Relaxed structures from a DFT study of Sn on S's site in Sb2S3 (Pnma)

They can include metastable forms and reference structures, such as a clean host or a free molecule. Learned potentials proposed many of the starting structures, and made any amorphous part.

A periodic cell (S35Sb24Sn, charge -2), relaxed in r2SCAN+rVV10 with forces of up to 0.12 eV/Å left:
60
Lattice="0 0 -11.2231 0 -11.4668 0 -11.522 0 0" pbc="T T T"
Sb -0.031 -10.197 -11.184
Sb -7.729 -10.24 -11.108
Sb -3.845 -10.248 -11.147
Sb -5.756 -6.903 -10.45
Sb -9.666 -6.814 -10.331
Sb -1.849 -6.809 -10.336
S -9.622 -1.497 -10.226
S -5.786 -1.497 -10.249
S -1.936 -1.508 -10.216
S -9.629 -9.124 -9.38
S -1.911 -9.128 -9.407
S -5.744 -9.076 -9.263
Sb -0.011 -2.704 -8.996
Sb -7.695 -2.564 -8.958
Sb -3.868 -2.576 -8.966
S -0.01 -6.034 -8.74
S -7.717 -6.177 -8.618
S -3.787 -6.182 -8.614
S -0.008 -0.639 -7.469
S -7.681 -0.535 -7.473
S -3.862 -0.546 -7.476
Sb -7.665 -8.226 -7.196
Sb -3.829 -8.227 -7.192
Sb -11.501 -8.435 -6.948
S -9.609 -3.53 -6.703
S -5.764 -3.462 -6.69
S -1.909 -3.528 -6.715
S -5.746 -7.176 -5.876
S -9.577 -7.169 -5.838
S -1.894 -7.179 -5.826
Sb -9.692 -1.183 -5.666
Sb -5.78 -1.188 -5.743
Sb -1.879 -1.207 -5.695
Sb -11.504 -4.594 -5.043
Sb -7.692 -4.579 -4.916
Sb -3.817 -4.591 -4.887
Sn -0.006 -10.292 -4.675
S -7.652 -10.1 -4.54
S -3.929 -10.101 -4.535
S -0.008 -2.285 -4.037
S -7.669 -2.309 -3.933
S -3.847 -2.313 -3.931
Sb -5.789 -9.007 -3.268
Sb -9.489 -8.881 -3.303
Sb -2.07 -8.887 -3.331
S -9.606 -5.167 -3.188
S -1.894 -5.169 -3.176
S -5.749 -5.223 -3.145
S -5.778 -10.956 -1.664
S -9.55 -10.859 -1.654
S -1.973 -10.87 -1.676
Sb -9.56 -3.158 -1.657
Sb -5.738 -3.185 -1.666
Sb -1.92 -3.162 -1.645
S -3.928 -7.986 -0.865
S -11.519 -7.946 -0.932
S -7.608 -7.981 -0.826
S -11.492 -4.271 -0.431
S -7.672 -4.296 -0.405
S -3.798 -4.303 -0.395

A periodic cell (S35Sb24Sn), relaxed in r2SCAN+rVV10 with forces of up to 0.12 eV/Å left:
60
Lattice="0 0 -11.2231 0 -11.4668 0 -11.522 0 0" pbc="T T T"
Sb -5.712 -6.865 -10.466
Sb -1.864 -6.903 -10.51
Sb -9.53 -6.894 -10.448
S -5.796 -1.456 -10.19
S -1.951 -1.457 -10.157
S -9.624 -1.444 -10.145
S -5.61 -9.178 -9.471
S -1.902 -9.139 -9.433
S -9.559 -9.092 -9.29
Sb -7.697 -2.565 -8.92
Sb -3.87 -2.56 -8.907
Sb -0.027 -2.562 -8.906
S -11.514 -6.243 -8.663
S -3.815 -6.215 -8.694
S -7.584 -6.251 -8.648
Sb -11.419 -8.351 -7.419
S -7.678 -0.555 -7.383
S -3.879 -0.551 -7.402
S -0.021 -0.541 -7.36
Sb -3.885 -8.279 -7.322
Sb -7.654 -8.295 -7.182
S -1.921 -3.549 -6.662
S -9.6 -3.469 -6.63
S -5.752 -3.478 -6.601
S -1.919 -7.159 -6.016
S -9.59 -7.287 -5.926
S -5.731 -7.191 -5.866
Sb -5.77 -1.2 -5.655
Sb -9.605 -1.204 -5.622
Sb -1.909 -1.244 -5.643
Sb -11.512 -4.572 -4.921
Sb -7.667 -4.582 -4.843
Sb -3.826 -4.58 -4.835
S -7.786 -10.075 -4.564
S -4.021 -10.061 -4.571
Sn -0.445 -10.382 -4.072
S -7.694 -2.308 -3.874
S -0.011 -2.289 -3.932
Sb -2.378 -8.303 -3.83
S -3.843 -2.32 -3.835
Sb -5.894 -8.88 -3.467
Sb -9.613 -8.821 -3.297
S -9.611 -5.2 -3.111
S -5.768 -5.211 -3.086
S -1.863 -5.165 -3.101
S -1.594 -11.034 -1.83
S -9.511 -10.882 -1.723
S -5.786 -10.886 -1.733
Sb -9.584 -3.205 -1.567
Sb -5.737 -3.178 -1.591
Sb -1.888 -3.153 -1.555
S -3.811 -7.949 -0.953
S -11.447 -7.995 -0.907
S -7.649 -7.989 -0.839
S -11.493 -4.297 -0.286
S -7.67 -4.294 -0.311
S -3.814 -4.287 -0.329
Sb -11.475 -10.331 -0.059
Sb -7.626 -10.318 -0.032
Sb -3.857 -10.198 -0.019

A periodic cell (S35Sb24Sn, charge +2), relaxed in r2SCAN+rVV10 with forces of up to 0.15 eV/Å left:
60
Lattice="0 0 -11.2231 0 -11.4668 0 -11.522 0 0" pbc="T T T"
Sb -3.946 -10.206 -11.172
Sb -0.057 -10.177 -11.158
Sb -1.955 -6.851 -10.498
Sb -9.585 -6.811 -10.367
Sb -5.686 -6.779 -10.367
S -9.619 -1.407 -10.241
S -5.8 -1.392 -10.208
S -1.947 -1.43 -10.225
S -5.866 -9.221 -9.593
S -9.585 -9.137 -9.483
S -1.904 -9.123 -9.462
Sb -3.855 -2.557 -8.997
Sb -7.71 -2.532 -8.99
Sb -0.014 -2.529 -9.004
S -3.875 -6.293 -8.665
S -11.506 -6.238 -8.679
S -7.662 -6.284 -8.607
S -7.71 -0.559 -7.364
S -3.845 -0.576 -7.402
S -0.007 -0.555 -7.402
Sb -11.497 -8.317 -7.336
Sb -3.85 -8.392 -7.069
Sb -7.685 -8.332 -7.066
S -1.897 -3.583 -6.69
S -9.617 -3.55 -6.642
S -5.759 -3.477 -6.628
S -1.919 -7.251 -5.962
S -9.642 -7.271 -5.911
S -5.714 -7.182 -5.882
Sb -1.976 -1.312 -5.758
Sb -9.608 -1.274 -5.688
Sb -5.786 -1.232 -5.614
Sb -11.49 -4.695 -4.939
Sb -7.638 -4.598 -4.911
Sb -3.84 -4.613 -4.879
S -3.759 -9.985 -4.607
S -7.654 -9.832 -4.449
S -11.517 -2.44 -3.895
S -7.688 -2.338 -3.904
S -3.826 -2.34 -3.906
Sn -0.152 -11.013 -3.771
Sb -5.633 -8.828 -3.359
Sb -1.918 -8.652 -3.387
S -9.563 -5.288 -3.136
S -1.919 -5.271 -3.131
S -5.754 -5.231 -3.119
Sb -9.394 -8.585 -3.001
S -9.757 -10.851 -1.929
S -5.714 -10.873 -1.762
S -1.911 -10.802 -1.84
Sb -1.899 -3.25 -1.653
Sb -9.589 -3.258 -1.619
Sb -5.756 -3.208 -1.621
S -7.711 -7.978 -1.13
S -11.518 -7.921 -0.958
S -3.871 -7.921 -0.871
S -11.502 -4.319 -0.325
S -7.648 -4.301 -0.311
S -3.847 -4.302 -0.316
Sb -7.598 -10.233 -0.033

A periodic cell (S35Sb24Sn, charge +2, atomic moments summing to 1.1 μB), relaxed in r2SCAN+rVV10 with forces of up to 0.10 eV/Å left:
60
Lattice="0 0 -11.2231 0 -11.4668 0 -11.522 0 0" pbc="T T T"
Sb -7.606 -10.246 -11.206
Sb -3.909 -10.234 -11.199
Sb 0 -10.221 -11.125
Sb -9.593 -6.869 -10.499
Sb -1.914 -6.866 -10.503
Sb -5.753 -6.82 -10.369
S -9.619 -1.436 -10.221
S -5.792 -1.409 -10.198
S -1.949 -1.432 -10.218
S -5.76 -9.22 -9.544
S -9.595 -9.129 -9.451
S -1.925 -9.128 -9.455
Sb -7.7 -2.568 -8.993
Sb -3.853 -2.555 -8.981
Sb -0.02 -2.541 -8.982
S -7.632 -6.272 -8.678
S -3.874 -6.263 -8.68
S 0.001 -6.235 -8.712
S -7.688 -0.555 -7.407
S -3.846 -0.546 -7.408
S -0.007 -0.532 -7.424
Sb -11.501 -8.289 -7.329
Sb -7.649 -8.296 -7.112
Sb -3.836 -8.294 -7.122
S -9.616 -3.52 -6.651
S -1.9 -3.527 -6.659
S -5.755 -3.476 -6.626
S -9.597 -7.216 -5.946
S -5.74 -7.162 -5.868
S -1.895 -7.243 -5.919
Sb -9.55 -1.24 -5.758
Sb -1.977 -1.249 -5.755
Sb -5.766 -1.234 -5.615
Sb -11.509 -4.628 -4.876
Sb -7.651 -4.587 -4.884
Sb -3.848 -4.59 -4.881
S -7.68 -9.959 -4.522
S -3.895 -9.978 -4.522
S -7.693 -2.308 -3.916
S -3.833 -2.313 -3.909
Sn -0.006 -10.946 -3.791
S -0.012 -2.349 -3.843
Sb -5.781 -8.85 -3.294
Sb -2.084 -8.766 -3.303
Sb -9.482 -8.746 -3.27
S -9.581 -5.243 -3.119
S -5.756 -5.211 -3.115
S -1.927 -5.247 -3.115
S -9.685 -10.9 -1.825
S -1.837 -10.902 -1.814
S -5.769 -10.902 -1.738
Sb -9.585 -3.222 -1.599
Sb -5.744 -3.193 -1.607
Sb -1.908 -3.222 -1.614
S -7.719 -8.009 -1.032
S -3.801 -8.007 -1.031
S -11.515 -7.962 -0.937
S -11.501 -4.306 -0.32
S -7.641 -4.298 -0.31
S -3.847 -4.291 -0.312

A periodic cell (S35Sb24Sn, charge +4), relaxed in r2SCAN+rVV10 with forces of up to 0.13 eV/Å left:
60
Lattice="0 0 -11.2231 0 -11.4668 0 -11.522 0 0" pbc="T T T"
Sb -0.024 -10.192 -11
Sb -9.631 -6.821 -10.469
Sb -1.907 -6.827 -10.467
Sb -5.774 -6.693 -10.256
S -9.588 -1.421 -10.259
S -1.949 -1.422 -10.266
S -5.776 -1.359 -10.214
S -5.782 -9.203 -9.7
S -9.573 -9.13 -9.514
S -1.969 -9.12 -9.488
Sb -7.685 -2.546 -9.018
Sb -3.842 -2.539 -9.033
Sb -0.002 -2.513 -9.007
S -7.663 -6.258 -8.656
S -3.891 -6.247 -8.657
S -0.009 -6.22 -8.738
S -0.001 -0.468 -7.509
S -7.666 -0.501 -7.427
S -3.833 -0.498 -7.44
Sb -0.002 -8.276 -7.312
Sb -7.695 -8.321 -7.01
Sb -3.829 -8.316 -7.031
S -9.635 -3.473 -6.673
S -1.853 -3.473 -6.666
S -5.741 -3.43 -6.621
S -9.654 -7.181 -5.958
S -1.869 -7.202 -5.954
S -5.755 -7.129 -5.873
Sb -9.484 -1.184 -5.865
Sb -1.997 -1.165 -5.894
Sb -5.751 -1.223 -5.534
Sb -11.504 -4.6 -4.885
Sb -7.638 -4.543 -4.905
Sb -3.85 -4.543 -4.899
S -7.735 -9.858 -4.526
S -3.844 -9.859 -4.528
S -7.696 -2.257 -3.943
S -3.812 -2.268 -3.926
Sn -0.016 -11.301 -3.728
S -11.501 -2.38 -3.603
Sb -5.783 -8.778 -3.351
S -9.556 -5.24 -3.134
S -5.753 -5.182 -3.145
S -1.927 -5.246 -3.132
Sb -9.455 -8.716 -3.02
Sb -2.133 -8.726 -3.012
S -9.712 -10.957 -1.864
S -1.84 -10.966 -1.87
S -5.788 -10.897 -1.826
Sb -9.554 -3.238 -1.573
Sb -5.738 -3.193 -1.596
Sb -1.912 -3.237 -1.585
S -7.821 -8.046 -1.212
S -3.742 -8.049 -1.199
S -0.018 -7.971 -0.924
S -11.486 -4.307 -0.312
S -7.589 -4.319 -0.268
S -3.875 -4.31 -0.281
Sb -7.606 -10.291 -0.038
Sb -3.986 -10.291 -0.039

A periodic cell (S35Sb24Sn, charge -1, atomic moments summing to 0.5 μB), relaxed in r2SCAN+rVV10 with forces of up to 0.12 eV/Å left:
60
Lattice="0 0 -11.2231 0 -11.4668 0 -11.522 0 0" pbc="T T T"
Sb -7.702 -10.254 -11.154
Sb -3.852 -10.254 -11.16
Sb -0.017 -10.218 -11.218
Sb -9.609 -6.858 -10.382
Sb -5.753 -6.883 -10.394
Sb -1.902 -6.86 -10.38
S -9.631 -1.487 -10.219
S -5.789 -1.482 -10.242
S -1.942 -1.496 -10.216
S -9.63 -9.13 -9.378
S -1.892 -9.133 -9.376
S -5.75 -9.099 -9.274
Sb -0.02 -2.658 -8.977
Sb -7.7 -2.566 -8.964
Sb -3.868 -2.577 -8.968
S 0.001 -6.159 -8.666
S -7.706 -6.201 -8.61
S -3.797 -6.201 -8.601
S -0.008 -0.621 -7.469
S -7.68 -0.54 -7.461
S -3.867 -0.549 -7.465
Sb -7.655 -8.258 -7.184
Sb -3.832 -8.261 -7.185
Sb -11.495 -8.287 -7.14
S -9.603 -3.516 -6.699
S -5.765 -3.468 -6.672
S -1.92 -3.517 -6.707
S -9.586 -7.163 -5.873
S -5.745 -7.19 -5.867
S -1.884 -7.197 -5.843
Sb -9.647 -1.207 -5.693
Sb -5.773 -1.194 -5.721
Sb -1.905 -1.217 -5.707
Sb -11.512 -4.586 -4.969
Sb -7.682 -4.58 -4.914
Sb -3.826 -4.587 -4.895
Sn -0.01 -10.26 -4.694
S -7.656 -10.072 -4.534
S -3.931 -10.089 -4.539
S -0.007 -2.277 -4.002
S -7.683 -2.311 -3.925
S -3.841 -2.31 -3.929
Sb -5.786 -8.956 -3.321
Sb -2.074 -8.855 -3.338
Sb -9.498 -8.826 -3.323
S -9.61 -5.181 -3.17
S -1.898 -5.184 -3.162
S -5.751 -5.221 -3.144
S -5.769 -10.917 -1.674
S -1.971 -10.857 -1.697
S -9.561 -10.84 -1.697
Sb -5.741 -3.194 -1.653
Sb -9.581 -3.183 -1.631
Sb -1.909 -3.185 -1.622
S 0 -7.948 -0.931
S -7.616 -7.965 -0.813
S -3.902 -7.966 -0.824
S -11.501 -4.312 -0.388
S -7.672 -4.302 -0.388
S -3.808 -4.31 -0.379

A periodic cell (S35Sb24Sn, charge +1, atomic moments summing to 0.6 μB), relaxed in r2SCAN+rVV10 with forces of up to 0.15 eV/Å left:
60
Lattice="0 0 -11.2231 0 -11.4668 0 -11.522 0 0" pbc="T T T"
Sb -11.516 -10.366 -11.213
Sb -1.901 -6.944 -10.578
Sb -9.576 -6.921 -10.52
Sb -5.745 -6.883 -10.488
S -5.749 -1.428 -10.158
S -1.906 -1.467 -10.148
S -9.573 -1.441 -10.141
S -5.672 -9.202 -9.528
S -1.928 -9.171 -9.475
S -9.584 -9.124 -9.37
Sb -11.493 -2.555 -8.885
Sb -7.653 -2.553 -8.902
Sb -3.828 -2.567 -8.9
S -3.86 -6.242 -8.771
S -7.618 -6.274 -8.724
S -0.01 -6.265 -8.738
Sb -11.427 -8.339 -7.427
S -11.506 -0.519 -7.362
S -7.638 -0.539 -7.362
S -3.806 -0.543 -7.373
Sb -3.928 -8.279 -7.331
Sb -7.674 -8.282 -7.184
S -5.708 -3.461 -6.578
S -1.873 -3.487 -6.635
S -9.556 -3.447 -6.604
S -1.947 -7.146 -6.085
S -9.616 -7.267 -5.956
S -5.76 -7.168 -5.914
Sb -1.889 -1.208 -5.664
Sb -9.537 -1.188 -5.621
Sb -5.729 -1.189 -5.608
Sb -11.442 -4.56 -4.841
Sb -7.609 -4.566 -4.842
Sb -3.79 -4.548 -4.822
S -7.813 -10.055 -4.566
S -4.029 -10.018 -4.569
Sn -0.703 -10.215 -3.92
S -11.487 -2.289 -3.862
S -7.647 -2.287 -3.875
Sb -2.581 -8.079 -3.811
S -3.783 -2.277 -3.848
Sb -5.91 -8.914 -3.403
Sb -9.622 -8.927 -3.214
S -9.55 -5.216 -3.083
S -5.719 -5.195 -3.081
S -1.825 -5.153 -3.074
S -1.688 -11.109 -1.776
S -5.812 -10.933 -1.766
S -9.565 -10.974 -1.726
Sb -9.541 -3.203 -1.557
Sb -5.702 -3.175 -1.562
Sb -1.849 -3.127 -1.519
S -11.493 -8.069 -0.955
S -7.721 -8.055 -0.969
S -3.806 -8.042 -1.023
S -11.452 -4.279 -0.274
S -7.615 -4.291 -0.292
S -3.792 -4.281 -0.298
Sb -7.657 -10.348 -0.037
Sb -3.89 -10.269 -0.024

A periodic cell (S35Sb24Sn, charge +3, atomic moments summing to 0.5 μB), relaxed in r2SCAN+rVV10:
60
Lattice="0 0 -11.2231 0 -11.4668 0 -11.522 0 0" pbc="T T T"
Sb -0.014 -10.187 -11.045
Sb -9.599 -6.821 -10.464
Sb -1.942 -6.823 -10.454
Sb -5.777 -6.735 -10.321
S -9.604 -1.417 -10.254
S -1.945 -1.417 -10.258
S -5.778 -1.372 -10.213
S -5.777 -9.208 -9.65
S -9.592 -9.127 -9.505
S -1.952 -9.123 -9.484
Sb -7.691 -2.542 -9.015
Sb -3.84 -2.536 -9.016
Sb -0.01 -2.515 -9.011
S -7.656 -6.285 -8.668
S -3.893 -6.271 -8.669
S -0.009 -6.228 -8.724
S -0.002 -0.506 -7.466
S -7.687 -0.537 -7.404
S -3.822 -0.528 -7.415
Sb 0 -8.274 -7.304
Sb -7.677 -8.345 -7.01
Sb -3.837 -8.337 -7.032
S -9.621 -3.509 -6.669
S -1.872 -3.512 -6.669
S -5.746 -3.439 -6.632
S -9.631 -7.189 -5.958
S -1.883 -7.218 -5.942
S -5.752 -7.132 -5.889
Sb -9.535 -1.228 -5.789
Sb -1.969 -1.22 -5.814
Sb -5.755 -1.212 -5.579
Sb -11.499 -4.645 -4.902
Sb -7.63 -4.566 -4.912
Sb -3.845 -4.566 -4.909
S -7.748 -9.853 -4.519
S -3.84 -9.852 -4.519
S -7.691 -2.288 -3.936
S -3.816 -2.295 -3.927
S -11.503 -2.383 -3.773
Sn -0.009 -11.133 -3.709
Sb -5.789 -8.785 -3.32
Sb -9.51 -8.658 -3.058
Sb -2.066 -8.666 -3.071
S -9.553 -5.265 -3.14
S -1.934 -5.264 -3.138
S -5.748 -5.194 -3.139
S -9.693 -10.9 -1.86
S -1.849 -10.899 -1.875
S -5.784 -10.879 -1.803
Sb -9.58 -3.244 -1.621
Sb -5.74 -3.191 -1.608
Sb -1.901 -3.242 -1.628
S -7.764 -7.995 -1.122
S -3.788 -8.002 -1.114
S -0.013 -7.959 -0.939
S -11.495 -4.312 -0.334
S -7.61 -4.302 -0.297
S -3.857 -4.294 -0.304
Sb -7.605 -10.249 -0.022
Sb -3.965 -10.24 -0.013

A periodic cell (S35Sb24Sn, charge +6), relaxed in r2SCAN+rVV10 with forces of up to 0.12 eV/Å left:
60
Lattice="0 0 -11.2231 0 -11.4668 0 -11.522 0 0" pbc="T T T"
Sb -2.049 -6.707 -10.263
S -9.624 -1.48 -10.304
Sb -9.581 -6.765 -10.222
Sb -5.725 -6.672 -10.222
S -1.911 -1.318 -10.17
S -5.813 -1.337 -10.14
S -5.704 -9.096 -9.711
S -1.972 -9.064 -9.512
S -9.61 -9.102 -9.434
Sb -7.694 -2.656 -9.106
Sb -0.035 -2.621 -9.139
Sb -3.844 -2.448 -8.905
S -7.614 -6.23 -8.571
S -0.066 -6.196 -8.618
S -3.888 -6.186 -8.541
Sb -0.159 -8.435 -7.542
S -7.879 -0.689 -7.334
S -11.339 -0.632 -7.275
S -3.847 -0.502 -7.323
Sb -7.553 -8.453 -7.198
Sb -3.836 -8.412 -6.944
S -9.605 -3.975 -6.942
S -5.766 -3.537 -6.611
S -1.93 -3.474 -6.6
S -9.583 -7.5 -6.04
S -1.865 -7.326 -5.952
Sb -9.622 -1.851 -5.963
S -5.77 -7.175 -5.879
Sb -5.823 -1.235 -5.629
Sb -1.961 -1.216 -5.594
Sb -3.839 -4.546 -4.967
Sn -10.007 -9.807 -4.877
Sb -7.593 -4.72 -4.937
Sb -0.075 -4.749 -4.865
S -7.527 -10.205 -4.761
S -3.92 -9.898 -4.495
S -11.337 -2.362 -4.056
S -7.902 -2.325 -4.083
S -3.841 -2.295 -3.885
Sb -5.908 -8.825 -3.396
S -1.893 -5.178 -3.094
S -5.801 -5.137 -3.137
Sb -2.146 -8.777 -3.048
S -9.624 -5.354 -3.05
Sb -9.692 -8.195 -2.439
S -1.838 -10.932 -1.864
S -5.862 -10.898 -1.823
S -9.652 -10.703 -1.787
Sb -5.784 -3.132 -1.631
Sb -1.937 -3.137 -1.619
Sb -9.617 -3.264 -1.502
S -3.766 -8.011 -1.259
S -7.733 -7.895 -1.004
S -0.047 -7.902 -0.895
S -3.855 -4.159 -0.376
S -7.64 -4.293 -0.28
Sb -3.956 -10.286 -0.181
S -0.047 -4.285 -0.245
Sb -7.68 -10.286 -0.035
Sb -0.045 -10.311 -0.004

A periodic cell (S35Sb24Sn, charge +5, atomic moments summing to 0.7 μB), relaxed in r2SCAN+rVV10 with forces of up to 0.13 eV/Å left:
60
Lattice="0 0 -11.2231 0 -11.4668 0 -11.522 0 0" pbc="T T T"
Sb -9.496 -6.776 -10.44
Sb -2.018 -6.791 -10.445
Sb -5.781 -6.828 -10.098
S -5.777 -1.469 -10.14
S -9.671 -1.376 -10.106
S -1.891 -1.386 -10.148
S -9.604 -9.118 -9.552
S -5.734 -9.257 -9.525
S -1.939 -9.14 -9.54
Sb -0.019 -2.846 -9.426
S -0.035 -6.096 -8.854
Sb -7.739 -2.56 -8.879
Sb -3.807 -2.552 -8.9
S -7.719 -6.351 -8.535
S -3.812 -6.359 -8.524
Sb -0.002 -8.434 -7.95
S -7.703 -0.531 -7.332
S -3.819 -0.521 -7.341
Sb -7.73 -8.592 -6.962
Sb -3.82 -8.587 -7.035
S -11.374 -10.873 -6.922
S -9.656 -3.393 -6.632
S -5.753 -3.429 -6.624
S -1.828 -3.364 -6.628
S -9.865 -7.52 -6.082
S -1.643 -7.658 -6.031
S -5.761 -7.31 -5.911
Sb -5.758 -1.119 -5.711
Sb -9.463 -1.248 -5.472
Sb -2.05 -1.233 -5.457
Sn -11.434 -9.401 -4.947
Sb -11.519 -4.57 -4.938
Sb -7.637 -4.59 -4.929
Sb -3.836 -4.594 -4.92
S -3.872 -9.954 -4.47
S -7.772 -9.945 -4.519
S -7.677 -2.316 -3.884
S -3.809 -2.303 -3.897
S -11.517 -2.381 -3.779
Sb -5.821 -8.806 -3.459
S -5.734 -5.145 -3.184
S -9.565 -5.263 -3.141
S -1.943 -5.255 -3.134
Sb -2.179 -8.718 -2.835
Sb -9.437 -8.655 -2.745
S -1.898 -10.964 -1.853
S -5.817 -10.971 -1.823
S -9.598 -10.93 -1.803
Sb -9.512 -3.22 -1.726
Sb -1.979 -3.206 -1.706
Sb -5.744 -3.226 -1.45
S -3.87 -8.115 -1.072
S -7.655 -8.063 -0.992
S -0.01 -8.026 -1.04
S -11.505 -4.27 -0.387
S -7.656 -4.328 -0.29
S -3.818 -4.319 -0.27
Sb -3.994 -10.429 -0.097
Sb -0.022 -10.357 -0.086
Sb -7.589 -10.411 -0.036

A periodic cell (S35Sb24Sn, charge -2), relaxed in r2SCAN+rVV10 with forces of up to 0.19 eV/Å left:
60
Lattice="0 0 -11.2231 0 -11.4668 0 -11.522 0 0" pbc="T T T"
Sb -9.578 -6.874 -10.643
Sb -1.906 -6.863 -10.641
Sb -5.739 -6.811 -10.196
S -5.794 -1.49 -10.16
S -1.995 -1.465 -10.154
S -9.589 -1.459 -10.147
S -9.586 -9.072 -9.481
S -1.919 -9.074 -9.496
S -5.748 -9.143 -9.399
Sb -7.701 -2.618 -8.904
Sb -3.874 -2.615 -8.921
Sb -0.024 -2.548 -8.935
S -11.515 -6.173 -8.794
S -7.573 -6.17 -8.518
S -3.922 -6.183 -8.504
S -7.686 -0.585 -7.395
S -3.866 -0.581 -7.401
S -0.019 -0.53 -7.401
Sb -11.515 -8.177 -7.321
Sb -7.687 -8.243 -7.171
Sb -3.818 -8.256 -7.131
S -9.613 -3.467 -6.629
S -5.771 -3.478 -6.582
S -1.925 -3.468 -6.623
S -9.617 -7.174 -5.906
S -1.859 -7.171 -5.882
S -5.736 -7.263 -5.752
Sb -1.943 -1.195 -5.665
Sb -9.612 -1.198 -5.65
Sb -5.785 -1.12 -5.613
Sb -7.652 -4.564 -4.897
Sb -3.884 -4.559 -4.903
Sb -0.002 -4.585 -4.828
S -7.603 -10.228 -4.67
S -3.958 -10.195 -4.656
S -11.511 -10.06 -4.559
S -7.711 -2.297 -3.895
S -3.835 -2.301 -3.883
S -0.007 -2.299 -3.873
Sb -5.784 -9.057 -3.451
Sb -9.626 -8.975 -3.292
Sb -1.879 -8.978 -3.292
S -9.6 -5.192 -3.092
S -5.765 -5.18 -3.117
S -1.915 -5.187 -3.094
S -9.549 -10.999 -1.76
S -1.956 -11.004 -1.756
S -5.762 -10.984 -1.709
Sb -9.572 -3.16 -1.591
Sb -5.751 -3.146 -1.599
Sb -1.928 -3.148 -1.608
Sn -11.509 -7.795 -1.312
S -7.649 -7.979 -0.993
S -3.856 -7.987 -1.014
S -3.841 -4.283 -0.353
S -7.654 -4.292 -0.349
S -11.507 -4.197 -0.298
Sb -0.001 -10.342 -0.02
Sb -7.676 -10.232 -0.02
Sb -3.843 -10.229 -0.019

A periodic cell (S35Sb24Sn), relaxed in r2SCAN+rVV10 with forces of up to 0.18 eV/Å left:
60
Lattice="0 0 -11.2231 0 -11.4668 0 -11.522 0 0" pbc="T T T"
Sb -5.755 -6.925 -10.459
Sb -9.625 -6.865 -10.351
Sb -1.915 -6.926 -10.263
S -9.599 -1.409 -10.157
S -5.785 -1.449 -10.174
S -1.976 -1.431 -10.147
S -5.753 -9.201 -9.507
S -1.887 -9.188 -9.39
S -9.636 -9.132 -9.434
Sb -7.705 -2.578 -8.953
Sb -3.86 -2.597 -8.952
Sb -0.019 -2.533 -8.944
S -3.849 -6.263 -8.639
S -7.578 -6.211 -8.649
S -0.019 -6.211 -8.601
S -7.671 -0.588 -7.362
S -3.867 -0.592 -7.368
S -0.005 -0.552 -7.367
Sb -11.502 -8.326 -7.189
Sb -7.645 -8.274 -7.189
Sb -3.826 -8.353 -7.091
S -9.598 -3.506 -6.596
S -1.921 -3.492 -6.604
S -5.765 -3.511 -6.547
S -9.562 -7.217 -5.907
S -5.71 -7.175 -5.876
S -1.879 -7.27 -5.832
Sb -9.605 -1.23 -5.631
Sb -5.767 -1.153 -5.605
Sb -1.931 -1.221 -5.643
Sb -7.633 -4.557 -4.875
Sb -3.905 -4.56 -4.875
Sb 0.001 -4.579 -4.852
S -3.986 -10.098 -4.656
S -11.501 -10.146 -4.64
S -7.612 -10.1 -4.635
S -0.004 -2.325 -3.854
S -7.7 -2.314 -3.844
S -3.821 -2.32 -3.842
Sb -9.641 -9.031 -3.424
Sb -5.763 -8.946 -3.374
Sb -1.823 -9.047 -3.336
S -5.754 -5.208 -3.087
S -9.603 -5.203 -3.048
S -1.885 -5.239 -3.017
S -1.946 -11.064 -1.819
S -9.616 -10.966 -1.802
S -5.789 -10.934 -1.751
Sn -11.48 -7.076 -1.689
Sb -5.737 -3.183 -1.567
Sb -1.916 -3.154 -1.566
Sb -9.57 -3.138 -1.565
S -7.748 -7.959 -0.958
S -3.78 -8.022 -1
S -7.658 -4.279 -0.306
S -3.818 -4.287 -0.292
Sb -0.075 -10.163 -0.204
S -11.501 -4.185 -0.241
Sb -3.889 -10.289 -0.057
Sb -7.744 -10.241 -0.023

A periodic cell (S35Sb24Sn, charge +2), relaxed in r2SCAN+rVV10:
60
Lattice="0 0 -11.2231 0 -11.4668 0 -11.522 0 0" pbc="T T T"
Sb -7.713 -10.342 -11.197
Sb -0.035 -10.136 -11.192
Sb -5.765 -7.006 -10.559
Sb -9.631 -7.061 -10.211
Sb -1.881 -7.06 -10.194
S -9.604 -1.473 -10.202
S -1.948 -1.465 -10.194
S -5.78 -1.447 -10.247
S -5.761 -9.2 -9.459
S -9.596 -9.316 -9.326
S -1.955 -9.297 -9.283
Sb -7.687 -2.627 -9.058
Sb -3.859 -2.625 -9.065
Sb -0.014 -2.51 -8.87
S -7.741 -6.262 -8.711
S -3.783 -6.272 -8.689
S -11.518 -6.31 -8.541
S -7.65 -0.608 -7.424
S -3.878 -0.606 -7.431
S 0.001 -0.514 -7.386
Sb -7.671 -8.284 -7.116
Sb -3.836 -8.306 -7.129
Sb -11.506 -8.398 -7.014
S -9.599 -3.455 -6.666
S -1.916 -3.45 -6.666
S -5.759 -3.508 -6.553
S -5.769 -7.106 -5.926
S -1.906 -7.263 -5.819
S -9.587 -7.221 -5.826
Sb -1.937 -1.177 -5.658
Sb -5.766 -1.143 -5.738
Sb -9.592 -1.185 -5.649
Sb -11.508 -4.472 -5.081
Sb -7.594 -4.558 -4.913
Sb -3.919 -4.55 -4.927
S -0.006 -10.142 -4.556
S -7.667 -10.046 -4.523
S -3.876 -10.015 -4.529
S -0.004 -2.276 -3.954
S -7.709 -2.319 -3.861
S -3.79 -2.325 -3.855
Sb -9.596 -9.056 -3.286
Sb -1.929 -9.075 -3.251
Sb -5.768 -8.912 -3.186
S -9.601 -5.153 -3.117
S -5.749 -5.198 -3.136
S -1.901 -5.176 -3.101
Sn -11.501 -6.473 -1.785
S -9.632 -10.981 -1.701
S -5.771 -10.969 -1.743
S -1.927 -11.03 -1.717
Sb -9.52 -3.088 -1.638
Sb -5.738 -3.144 -1.626
Sb -1.948 -3.105 -1.634
S -3.821 -8.075 -0.972
S -7.71 -8.053 -0.949
S -7.658 -4.258 -0.364
S -3.813 -4.262 -0.352
S -11.474 -4.287 -0.317
Sb -3.866 -10.362 0.001
